Simulation summary

formula, space group, case, method, result, lab value
KMgP, P4/nmm, -, r2SCAN meta-GGA, lattice parameter a 4.442 Å; length of lattice vector c 7.563 Å; ρ_calc 2.101 g/cm3; ⟨dNN⟩ 2.885 Å, "a = 4.446, c = 7.544 Å"
InGa2N3, Imm2, -, DFT (PBEsol), lattice parameter a 3.277 Å; b-axis length 9.879 Å; length of lattice vector c 4.669 Å; ρ_calc 6.509 g/cm3; ⟨dNN⟩ 1.976 Å; shortest center-to-vertex distance in the N coordination polyhedron 1.942 Å, -
Te, P3121, +0.5% uniaxial deformation along [0001], HSE06 hybrid DFT, lattice parameter a 4.651 Å; length of lattice vector c 5.834 Å; ρ_calc 5.816 g/cm3; ⟨dNN⟩ 2.797 Å; shortest center-to-vertex distance in the Te coordination polyhedron 2.797 Å; maximum distance from Te to its first-shell neighbors 2.797 Å, "unstrained Te (hexagonal, P3121): a = 4.457, c = 5.927 Å; unstrained Te (metallic, P3121): density = 6.25 g/cm³ (293 K)"
BaTiO3, C2221, -, DFT (PBEsol), lattice parameter a 5.711 Å; b-axis length 9.845 Å; length of lattice vector c 13.90 Å; ρ_calc 5.947 g/cm3; ⟨dNN⟩ 2.079 Å, "BaTiO3 (tetragonal, P4mm): density = 6000 kg/m³"